We ran r2SCAN meta-GGA on a neutral Cd vacancy in monoclinic CdCuCsSe2 (#12) (calculated in a cell of 30 atoms) and found that its calculated largest E_g near the Fermi energy is 1.099 eV and its calculated energy gap between occupied and unoccupied states is 1.099 eV. When an Au-on-Hg substitution in tetragonal AlHg2AgTe4 (#121) (1 out of 8) is calculated with TASK, the calculated largest E_g near the Fermi energy is 0.789 eV and the calculated energy gap between occupied and unoccupied states is 0.000 eV. When a neutral Te vacancy in tetragonal MoCu2Te4 (#82) (calculated in a cell of 35 atoms) is calculated with DD-RSH-CAM, the calculated largest E_g near the Fermi energy is 0.908 eV and the calculated energy gap between occupied and unoccupied states is 0.908 eV. When a F-on-O substitution (site 2 of 4) in monoclinic VZrO4 (#12) (6.25% F substitution) is calculated with HSE06 hybrid DFT, the calculated largest E_g near the Fermi energy is 2.670 eV, the calculated energy gap between occupied and unoccupied states is 2.670 eV, the total spin magnetic moment of the cell is 5 Bohr magnetons and the maximum atom-resolved spin moment is 1.623 Bohr magnetons. We ran M08-HX on a neutral In-on-Ga antisite in tetragonal GaInAs2 (#115) (calculated in a cell of 32 atoms) and found that its calculated largest E_g near the Fermi energy is 3.214 eV and its calculated energy gap between occupied and unoccupied states is 3.214 eV. In experiments on Ga0.5In0.5As (alloy), the band gap is 0.8 eV (polycrystal, 100 K, direct, n = 5e16 to 2.5e18 cm-3, photoconductivity). We ran HISS on a neutral Mg vacancy (4-fold site) in tetragonal Mg3BN3 (#123) (calculated in a cell of 56 atoms) (remark: doubtful) and found that its calculated largest E_g near the Fermi energy is 0.494 eV. When a neutral O vacancy (site 2 of 4) in triclinic VMnP2O8F2 (#2) (calculated in a cell of 28 atoms) is calculated with CAM-B3LYP, the calculated largest E_g near the Fermi energy is 6.472 eV, the calculated energy gap between occupied and unoccupied states is 6.472 eV, the total spin magnetic moment of the cell is 10 Bohr magnetons and the maximum atom-resolved spin moment is 3.445 Bohr magnetons. When monoclinic HgCu2SiSTe3 (#8) is calculated with HSE06 hybrid DFT, the calculated largest E_g near the Fermi energy is 0.897 eV and the calculated energy gap between occupied and unoccupied states is 0.897 eV. We ran HSE06 hybrid DFT on a Be-on-Sn substitution in ilmenite-type SnZnO3 (#148) (1 out of 8) and found that its calculated largest E_g near the Fermi energy is 1.836 eV, its calculated energy gap between occupied and unoccupied states is 1.261 eV, its total spin magnetic moment of the cell is 2 Bohr magnetons and its maximum atom-resolved spin moment is 0.583 Bohr magnetons. In experiments on undoped SnZnO3 (R-3), the optical gap is 3.7 eV (at an unstated temperature, by optical absorption). When an Ag-on-Ca substitution (6-fold site) in double perovskite Ca3TeO6 (1 out of 12) is calculated with HISS, the calculated largest E_g near the Fermi energy is 3.100 eV, the calculated energy gap between occupied and unoccupied states is 2.551 eV, the total spin magnetic moment of the cell is 1 Bohr magnetons and the maximum atom-resolved spin moment is 0.605 Bohr magnetons. When a Sb-on-P substitution in enargite-type Cu3PS4 (1 out of 8) is calculated with BEEF-vdW, the calculated largest E_g near the Fermi energy is 0.713 eV and the calculated energy gap between occupied and unoccupied states is 0.713 eV. When a P-on-O substitution (site 1 of 4) in monoclinic NbAlO4 (1 out of 32) is calculated with HSE06 hybrid DFT, the calculated largest E_g near the Fermi energy is 2.006 eV, the calculated energy gap between occupied and unoccupied states is 2.006 eV, the total spin magnetic moment of the cell is 1 Bohr magnetons and the maximum atom-resolved spin moment is 0.424 Bohr magnetons. When a Sb-on-Se substitution in alpha-BiSeO3Cl (1 out of 4) is calculated with HSE06 hybrid DFT, the calculated largest E_g near the Fermi energy is 2.746 eV, the calculated energy gap between occupied and unoccupied states is 1.594 eV, the total spin magnetic moment of the cell is 1 Bohr magnetons and the maximum atom-resolved spin moment is 0.167 Bohr magnetons. We ran r2SCANh on As substituting for Ge in thortveitite-type Sc2Ge2O7 (C2/m) (1 in 8) and found that its calculated largest E_g near the Fermi energy is 3.118 eV, its calculated energy gap between occupied and unoccupied states is 1.584 eV, its total spin magnetic moment of the cell is 1 Bohr magnetons and its maximum atom-resolved spin moment is 0.220 Bohr magnetons. When a C-on-N substitution in orthorhombic SbN2F5 (#71) (1 out of 8) is calculated with r2SCAN+D3(BJ), the calculated largest E_g near the Fermi energy is 2.496 eV and the calculated energy gap between occupied and unoccupied states is 2.496 eV. We ran HSE06 hybrid DFT on the neutral S self-interstitial in tetragonal SnTl2MgS4 (#121) (calculated in a cell of 32 atoms) and found that its calculated largest E_g near the Fermi energy is 1.632 eV and its calculated energy gap between occupied and unoccupied states is 1.632 eV.